First-principles data

When VNi$_2$Se$_4$ in Cm, No. 8 is calculated with r2SCAN meta-GGA, the atomic volume is 18 Å3/atom.
When dibarium ferrite in P$\bar{6}$m2, No. 187 is calculated with r2SCAN meta-GGA, the atomic volume is 16 Å3/atom.
When MnSrI$_4$ in I4$_1$/a, No. 88 is calculated with r²SCAN+U+rVV10, the atomic volume is 39 Å3/atom.
When FeNa$_2$F$_4$ in Cm, No. 8 is calculated with r²SCAN+rVV10, the atomic volume is 13 Å3/atom.
When CdKCs$_3$Se$_3$ in P31c, No. 159 is calculated with r²SCAN+rVV10, the atomic volume is 39 Å3/atom.
When VTi$_3$O$_6$ in C2, No. 5 is calculated with r²SCAN+U+rVV10, the atomic volume is 11 Å3/atom.
When GdAl2Ge2 in P-3m1 is calculated with DFT (PBE), the atomic volume is 21 Å3/atom.
When Ni$_2$NaSbO$_6$ in C2/m, No. 12 is calculated with r²SCAN+U, the atomic volume is 13 Å3/atom.
We ran r2SCAN meta-GGA on RhCoFe$_2$ in Fm$\bar{3}$m, No. 225 and found that its atomic volume is 13 Å3/atom.
When corundum-type vanadium sesquioxide in R$\bar{3}$c, No. 167 is calculated with r²SCAN+U, the atomic volume is 10 Å3/atom. Measurements on it find a volume of 9.88 Å³/atom (diffraction).
When Ca$_2$C$_3$ in Cmce, No. 64 is calculated with r2SCAN meta-GGA, the atomic volume is 15 Å3/atom.
We ran r2SCAN meta-GGA on MgLi$_7$N$_3$ in Amm2, No. 38 and found that its atomic volume is 12 Å3/atom.
We ran r2SCAN meta-GGA on PtLaGe$_3$ in I4mm, No. 107 and found that its atomic volume is 20 Å3/atom.
When SnAc$_3$Se$_3$ in C2, No. 5 is calculated with r²SCAN+rVV10, the atomic volume is 31 Å3/atom.
When cubic Laves phase LaAl2 in Fd-3m is calculated with DFT (PBE), the atomic volume is 23 Å3/atom.
We ran r²SCAN+U on Cs2LiV3F12 in R-3m and found that its atomic volume is 15 Å3/atom.
When KCo3CrS5 in R3m is calculated with r2SCAN meta-GGA, the atomic volume is 19 Å3/atom.
We ran DFT (PBE) on sodium cuprate(III) in P4/mmm, No. 123 and found that its atomic volume is 12 Å3/atom. As measured, NaCuO2 (C2/m) has a volume of 11.44 Å³/atom (diffraction).
When MgLiP in Pnma, No. 62 is calculated with r²SCANh, the atomic volume is 18 Å3/atom.
When Fe$_2$Ba$_2$OTe$_2$F$_2$ in I4/mmm, No. 139 is calculated with r2SCAN meta-GGA, the atomic volume is 21 Å3/atom.
When TlCdAc in P$\bar{6}$2m, No. 189 is calculated with DFT (PBE), the atomic volume is 31 Å3/atom.
When OsSc in Pm$\bar{3}$m, No. 221 is calculated with r2SCAN meta-GGA, the atomic volume is 16 Å3/atom.
We ran HSEsol on CsTaN2 in I-42d and found that its atomic volume is 21 Å3/atom.
When Sr3BiN in Pm-3m is calculated with DFT (PBE), the atomic volume is 29 Å3/atom.